First-principles data

Compound & Space group & System & Theory & Remark & Result & measured \\
\hline
HfPt₂SSe₅ & P3m1 & tellurium atom occupying a selenium lattice site (Te_Se) (site 5 of 5), 1 in every 20 substituted & r²SCAN+D3(BJ) & - & theoretical max. energy gap near EF 0.270 eV; theoretical occupied-unoccupied gap 0.270 eV & - \\
RbAg3Se2 & P-3m1 & S substituting for Se, 1 in 12 & B3LYP & - & theoretical max. energy gap near EF 2.966 eV; theoretical occupied-unoccupied gap 2.966 eV & - \\
CuAlSeTe & I2₁2₁2₁ & bismuth atom occupying a selenium lattice site (Bi_Se), 1 in every 8 substituted & HSE06 & - & theoretical max. energy gap near EF 1.214 eV; theoretical occupied-unoccupied gap 0.000 eV & - \\
hexagonal diamond Si & - & substitutional selenium (Se_Si), 1 in every 36 substituted & mBJ & - & theoretical max. energy gap near EF 0.487 eV; theoretical occupied-unoccupied gap 0.091 eV & undoped Si (4-layer polytype, P63/mmc): band gap 1.2 eV (optical transmission) \\
Pb₈Se₃Te₅ & Pmm2 & - & MS0 & - & theoretical max. energy gap near EF 0.565 eV; theoretical occupied-unoccupied gap 0.565 eV & - \\
Tl₂SeI₄ & I4/mmm & neutral thallium vacancy defect (Vac_Tl), 28-site supercell & r2SCAN & - & theoretical max. energy gap near EF 1.376 eV; theoretical occupied-unoccupied gap 0.000 eV & - \\
FeGa₃ & P4₂/mnm & iridium atom occupying an iron lattice site (Ir_Fe), 1 in every 8 substituted & PBEsol & doubtful: the moment doesn't fit the electron count, so bands are partly filled on this k-mesh & theoretical max. energy gap near EF 0.284 eV; theoretical occupied-unoccupied gap 0.000 eV & - \\
CaF2 & Fm-3m & O substituting for F, 12.5% O & sX-LDA & doubtful: the cell's symmetry or starting geometry may have kept it from a lower structure & theoretical max. energy gap near EF 5.601 eV; theoretical occupied-unoccupied gap 0.000 eV & undoped CaF2 (Fm-3m): band gap 12.1 eV (bulk) \\
K₂LaO₆I & Fm3̄m & neutral native iodine interstitial (Iᵢ), 40-site supercell & PBEsol & - & theoretical max. energy gap near EF 1.608 eV; theoretical occupied-unoccupied gap 0.000 eV & - \\
FrAuSe & Cmcm & - & HSE06 & - & theoretical max. energy gap near EF 2.365 eV; theoretical occupied-unoccupied gap 2.365 eV & - \\
In₃GaAs₄ & Pmm2 & aluminum atom occupying an indium lattice site (Al_In) (site 2 of 2), 1 in every 12 substituted & HSE06 & - & theoretical max. energy gap near EF 0.622 eV; theoretical occupied-unoccupied gap 0.622 eV & undoped In3GaAs4 (alloy, F-43m): band gap 0.57 eV (13 K, photoluminescence) \\
Cs₆Pt₃CP₅ & P1 & two widely spaced dopants & EV93 & - & theoretical max. energy gap near EF 0.435 eV; theoretical occupied-unoccupied gap 0.435 eV & - \\
ilmenite-type NiTiO₃ & - & silicon atom occupying a titanium lattice site (Si_Ti), 1 in every 8 substituted & r2SCAN & not the ground state & theoretical max. energy gap near EF 2.177 eV; theoretical occupied-unoccupied gap 2.177 eV & - \\
orthorhombic CuGeO₃ & Pmma & carbon atom occupying a germanium lattice site (C_Ge), 1 in every 6 substituted & ωB97X & not the ground state & theoretical max. energy gap near EF 8.498 eV; theoretical occupied-unoccupied gap 8.498 eV; total spin magnetic moment of the cell 6 Bohr magnetons; largest local magnetic moment (spin contribution) 0.752 Bohr magnetons & undoped CuGeO3 (Pmma): optical gap 3.5 eV (roughly, at an unstated temperature, from the absorption edge) \\
CuAlTe₂ & - & 2D form & HSE06 & - & theoretical max. energy gap near EF 1.992 eV; theoretical occupied-unoccupied gap 1.992 eV & - \\
RbC₃O₃ & C2/m & neutral rubidium vacancy defect (Vac_Rb), 28-site supercell & HSE06 & - & theoretical max. energy gap near EF 0.839 eV; theoretical occupied-unoccupied gap 0.563 eV; total spin magnetic moment of the cell 1 Bohr magnetons; largest local magnetic moment (spin contribution) 0.119 Bohr magnetons & - \\
Pb₄S₃Se & Cmmm & neutral selenium antisite on the sulfur site (Se_S) (site 2 of 2), 32-site supercell & HSE06 & - & theoretical max. energy gap near EF 0.770 eV; theoretical occupied-unoccupied gap 0.770 eV & - \\
Sr₄PSbI₂ & P2/m & germanium atom occupying an antimony lattice site (Ge_Sb), 1 in every 4 substituted & r2SCAN & - & theoretical max. energy gap near EF 0.619 eV; theoretical occupied-unoccupied gap 0.619 eV & - \\
Mg₂GaBiO₆ & R3 & - & HSE06 & - & theoretical max. energy gap near EF 2.972 eV; theoretical occupied-unoccupied gap 2.657 eV & - \\
SrSnGeO5 & C2/c & neutral H interstitial, 32-atom cell & HSE06 & - & theoretical max. energy gap near EF 4.004 eV; theoretical occupied-unoccupied gap 0.000 eV & - \\
gamma-TeO₂ & P2₁2₁2₁ & cobalt atom occupying a tellurium lattice site (Co_Te), 1 in every 8 substituted & LDA+U & doubtful & theoretical max. energy gap near EF 0.991 eV & undoped TeO2 (α, P41212): optical gap 3.75 eV \\
Ga₃Se₂S & P3m1 & bismuth atom occupying a sulfur lattice site (Bi_S) (site 2 of 2), 1 in every 6 substituted & DD-RSH-CAM & - & theoretical max. energy gap near EF 1.151 eV; theoretical occupied-unoccupied gap 0.121 eV; largest local magnetic moment (spin contribution) 0.186 Bohr magnetons & - \\
alpha′-Ga₂S₃ & Cc & selenium atom occupying a gallium lattice site (Se_Ga) (site 2 of 2), 8.33% Se-doped & vdW-DF2 & - & theoretical max. energy gap near EF 1.270 eV; theoretical occupied-unoccupied gap 0.049 eV & undoped Ga2S3 (Cc): band gap 3.2 eV \\
orthorhombic CdP₂ & - & titanium atom occupying a cadmium lattice site (Ti_Cd), 1 in every 8 substituted & HSE06 & - & theoretical max. energy gap near EF 1.539 eV; theoretical occupied-unoccupied gap 1.539 eV; total spin magnetic moment of the cell 2 Bohr magnetons; largest local magnetic moment (spin contribution) 1.501 Bohr magnetons & undoped CdP2 (P43212): band gap 2.02 eV (single crystal, 293 K) \\
MnIn₂GeO₆ & R3 & copper atom occupying a manganese lattice site (Cu_Mn), 1 in every 4 substituted & HSE06 & doubtful & theoretical max. energy gap near EF 1.089 eV & - \\
InGa₇N₈ & Pm & magnesium atom occupying a gallium lattice site (Mg_Ga) (site 2 of 7), 1 in every 14 substituted & HSE06 & - & theoretical max. energy gap near EF 2.583 eV; theoretical occupied-unoccupied gap 0.000 eV & - \\
Sr2MgMoO6 & P-1 & - & HISS & - & theoretical max. energy gap near EF 4.208 eV; theoretical occupied-unoccupied gap 4.208 eV & optical gap 2.7 eV (at room temperature, from the onset of optical absorption) \\
Na4AuCoO5 & Cmcm & neutral Na vacancy (4-fold site), 44-atom cell & r2SCAN & - & theoretical max. energy gap near EF 1.269 eV; theoretical occupied-unoccupied gap 0.026 eV & - \\
monoclinic ZrO₂ & P2₁/c & gallium atom occupying a zirconium lattice site (Ga_Zr), 1 in every 8 substituted & HSE06 & doubtful: the result may owe much to the strain of another method's geometry & theoretical max. energy gap near EF 4.289 eV; theoretical occupied-unoccupied gap 0.496 eV & undoped ZrO2 (P21/c): band gap 5.5 eV \\
BiAlO₃ & P4mm & germanium atom occupying a bismuth lattice site (Ge_Bi), 1 in every 8 substituted & rVV10 & doubtful & theoretical max. energy gap near EF 0.842 eV & - \\
Pb3O4 & P42/mbc & As substituting for O (site 2 of 2), 1 in 16 & HSE06 & - & theoretical max. energy gap near EF 0.948 eV; theoretical occupied-unoccupied gap 0.948 eV; total spin magnetic moment of the cell 1 Bohr magnetons; largest local magnetic moment (spin contribution) 0.341 Bohr magnetons & Pb3O4 (P42/mbc): band gap 2.1 eV (n-type) \\
RaAlO6I & P312 & neutral Al interstitial, 27-atom cell & HSE06 & doubtful: the cell's symmetry or starting geometry may have kept it from a lower structure & theoretical max. energy gap near EF 1.748 eV; theoretical occupied-unoccupied gap 0.000 eV & - \\